Calculated properties

Au5CuSn6 (P-3m1), +0.8% biaxial strain in the (0001) plane / PBEsol / density of electronic states g(E) within roughly 0.4 eV on either side of the Fermi level 0.338 states/eV per atom / E_strained − E_unstrained 1.478 meV/atom / half-trace of the in-plane stress tensor (compression negative) 1.303 GPa
NiPt3Si4 (Pm), (100)-plane biaxial strain: +2% / SevenNet-0 (machine-learned potential) / volume per atom 14.8 A^3/atom
NbMoN2 (P-6m2), under an applied pressure of 10 GPa / PBEsol / cell length a 2.865 Å / unit-cell parameter c 11.15 Å / theoretical density 9.086 g cm⁻³ / average nearest-neighbor distance 2.156 Å / minimum first-shell distance around N 2.139 Å / d_max from N to its first coordination shell 2.189 Å
SnGe2N4 (Pm), uniaxially strained by -2.25% along [100] / PBE / d_max from Sn to its first coordination shell 2.053 Å / average strain perpendicular to the loading direction 0.591 %
Al3TaO7 (C2221) / PBEsol / theoretical density 5.632 g cm⁻³ / average nearest-neighbor distance 1.877 Å / cell length a 7.260 Å / unit-cell edge length b 9.505 Å / unit-cell parameter c 6.390 Å / average first-shell bond length around the Al site 2.100 Å
Cd2SeTe (R3m), -1% biaxial strain in the (0001) plane / PET-MAD-S 1.6+D3(BJ) (machine-learned potential) / volume per atom 31.0 A^3/atom
Fe2CoCu (P4/mmm) / PBEsol / calculated electronic band gap 0.00 eV
MnCu3N (P4/mmm) / PBEsol (remark: not the ground state; doubtful) / formation energy per atom 0.08 eV/atom
HfWN2 (P-6m2), ordered, space group P-6m2, 62% unlike pairs / RPBE / density of electronic states g(E) within roughly 0.4 eV on either side of the Fermi level 0.122 states/eV per atom
sinoite (Si2N2O), (001)-plane biaxial strain: -0.8% / PBEsol (remark: doubtful) / directionally averaged hole effective mass (harmonic mean) 2.748 m₀
SrZrO3 (Pm-3m), at 12 GPa / PBE / cell length a 4.079 Å / theoretical density 5.550 g cm⁻³ / average nearest-neighbor distance 2.208 Å / ⟨d⟩ from the Zr site to its 6 NNs 2.039 Å; vs lab value: SrZrO3 (cubic perovskite, Pm-3m) at ambient pressure: a = 4.154 Å (high-temperature phase, stable above 1360 K), density 5.48 g/cm³ (pycnometry)
SiGe (Pmna), -3% biaxial strain in the (001) plane / Tersoff (force field) / volume per atom 20.5 A^3/atom
WMoS2Se2 (P-6m2) / PBE+D3(BJ) (remark: without LO-TO splitting) / highest optical phonon frequency at Γ 424 cm-1
MgScYO4 (Aem2), under an applied pressure of 3 GPa / HSE06 / calculated electronic band gap 5.30 eV
RhCuAl2 (Fm-3m) / MACE-MPA-0 (machine-learned potential) / lowest optical phonon frequency at Γ (imaginary shown as negative) 106.1 cm-1
Mn4GeS8 (F-43m) / PET-OMat-S (machine-learned potential) / G_VRH 37.28 GPa / Young's modulus E in the Hill approximation 100.2 GPa / C11 158.0 GPa / C12 77.96 GPa / C13 84.80 GPa / C33 149.9 GPa
HfPdSi2 (Pmc21) / PET-OMat-S (machine-learned potential) / formation energy per atom -0.48 eV/atom
1T-PdSe2, under an applied pressure of 3 GPa / PBEsol / volume per atom 18.5 A^3/atom; vs lab value: PdSe2 (Pbca) at ambient pressure: volume 21.20 Å³/atom (diffraction)
Li2ClF (P4/mmm), uniaxially strained by +3% along [100] / revTPSS / volume per atom 13.2 A^3/atom
B2 NiAl (Pm-3m) / CHGNet 0.3.0 (machine-learned potential) / bulk modulus K 159 GPa; vs lab value: bulk modulus 158 GPa
NiCu (Cmmm) / MACE-MPA-0 (machine-learned potential) / volume per atom 11.5 A^3/atom
AlN (F-43m) / GW (G0W0@PBE) / calculated minimum vertical band gap 5.767 eV; vs lab value: AlN (F-43m): smallest direct gap 5.93 eV (film, spectroscopic ellipsometry)
hcp Pd (P63/mmc) / RPBE / volume per atom 15.8 A^3/atom; vs lab value: Pd (Fm-3m): volume 14.71 Å³/atom (diffraction)
B2 RbI / MS2 (remark: doubtful: the smearing may have much effect on the result) / shear sound speed (polycrystalline) 1.227 km s⁻¹ / elastic-constant Debye temperature TD 116.0 K; vs lab value: RbI (Fm-3m): transverse speed of sound 1.2 km/s (at 298 K), Debye temperature 103 K
GaAlSe3 (C2/m) / PBE0@PBE / calculated minimum vertical band gap 1.561 eV
CoTi (Pm-3m) / PBEsol / volume per atom 12.7 A^3/atom
Ba2ZrSnO6 (P4/mmm), (110)-plane biaxial strain: +2.4% / HSE06@PBE / calculated electronic band gap 4.79 eV; vs lab value: unstrained BaZr0.5Sn0.5O3 (alloy, Pm-3m): band gap 4.2 eV (UV-vis diffuse reflectance at room temperature)
KNa7B4O10 (P1) / r²SCAN / calculated electronic band gap 4.21 eV
Gd2RuNi2B6 (Cmmm) / PBE+U / formation energy per atom -0.49 eV/atom
GdYBr6, sheet, ε_biax = +1% in plane / MACE-MPA-0+D3(BJ) (machine-learned potential) / E_strained − E_unstrained 0.593 meV/atom / mean in-plane 2D stress (positive = tensile) 0.167 N/m
CaMg2Bi2 (P-3m1), uniaxially strained by -1.5% along [0001] / r²SCAN / average strain perpendicular to the loading direction 0.285 %
Sc5InN6 (C2/m) / MACE-MPA-0 (machine-learned potential) / bulk modulus K 187 GPa